Computed values

With DFT-PBE, we obtain for MgCdZn2O4 [Pm] (uniaxial [010] strain of +3.6%) an average volume per atom of 14 Å³/atom. With DFT (LDA), we obtain for cubic SrHfO3 [Pm-3m] an average volume per atom of 13 Å³/atom. Calculations on Ba2OTe [P3m1] (at a pressure of 3 GPa) with SevenNet-0 (machine-learned potential) yield an average volume per atom of 37 Å³/atom. As measured, Ba2OTe (P4/nmm) at ambient pressure has a volume of 31.49 Å³/atom (200 K, diffraction). With DFT-PBE, we obtain for Cs3RbCl4 [Cmmm] (uniaxial [010] strain of +2%) an average volume per atom of 36 Å³/atom. Calculations on θ-Al2Cu [I4/mcm] with DFT-PBE yield an average volume per atom of 15 Å³/atom. Experimentally, it has a volume of 14.96 Å³/atom (diffraction). Calculations on MgPbSSe [R3m] (biaxially strained by -0.8% in the (11-20) plane) with DFT (LDA) yield an average volume per atom of 22 Å³/atom. With DFT-PBEsol, we obtain for FeSi-type RuSi [P213] an average volume per atom of 13 Å³/atom. With DFT-PBEsol, we obtain for Al3In [I4/mmm] (biaxially strained by +2% in the (001) plane) (remark: doubtful: the k-mesh, or the interpolation on it, may be too coarse) an average volume per atom of 19 Å³/atom. Calculations on cubic perovskite CsSnBr3 (biaxially strained by +1% in the (110) plane) with DFT-PBEsol yield an average volume per atom of 39 Å³/atom. With SevenNet-0 (machine-learned potential), we obtain for In2Au2O3S3 [C2] (biaxially strained by +2% in the (100) plane) an average volume per atom of 19 Å³/atom. With PBE+D3(BJ), we obtain for Be4TeS7 [F-43m] an average volume per atom of 20 Å³/atom. With MACE-MPA-0 (machine-learned potential), we obtain for SmAgGa3 [I-4m2] an average volume per atom of 20 Å³/atom. With SevenNet-0 (machine-learned potential), we obtain for Si5Ge3 [P-43m] (-1.5% uniaxial strain along [110]) an average volume per atom of 21 Å³/atom. With DFT-PBE, we obtain for spinel ZnCr2S4 (uniaxial [001] strain of -1%) an average volume per atom of 18 Å³/atom. In the lab, unstrained ZnCr2S4 (Fd-3m) shows a volume of 17.78 Å³/atom (diffraction). Calculations on La2YAlO6 [Fm-3m] with MACE-MPA-0 (machine-learned potential) yield an average volume per atom of 13 Å³/atom. Calculations on Ga6AlP3As4 [R3m] (uniaxial [11-20] strain of +3%) with GFN1-xTB (tight binding) yield an average volume per atom of 23 Å³/atom. Calculations on CdHgTe2 [P4/mmm] with DFT (LDA) yield an average volume per atom of 26 Å³/atom. Calculations on Sr2CaMoO6 [Fm-3m] (at a pressure of 3 GPa) with PET-OMat-S (machine-learned potential) yield an average volume per atom of 14 Å³/atom. Measurements on Sr2CaMoO6 (P21/c) at ambient pressure find a volume of 13.79 Å³/atom (diffraction). Calculations on SnSi3Ge4 [Amm2] (at 2 GPa) with GFN1-xTB (tight binding) yield an average volume per atom of 24 Å³/atom. Calculations on InGa2AlO6 [Cm] (biaxially strained by +2% in the (010) plane) with MACE-MPA-0 (machine-learned potential) yield an average volume per atom of 12 Å³/atom. With DFT-r2SCAN, we obtain for WMo3N4 [C2/m] (uniaxial [010] strain of +1.5%) an average volume per atom of 10 Å³/atom. With DFT (LDA), we obtain for ZnTe [P6_422] (biaxially strained by +2.25% in the (0001) plane) an average volume per atom of 25 Å³/atom. In experiments on unstrained ZnTe (F-43m), the volume is 28.22 Å³/atom (diffraction). With PET-OMAD-S (machine-learned potential), we obtain for Al3AsSb2 [P3m1] an average volume per atom of 27 Å³/atom. Calculations on Sc7InN8 [P2/m] (uniaxial [001] strain of -2.4%) with PET-OMAD-S (machine-learned potential) yield an average volume per atom of 11 Å³/atom.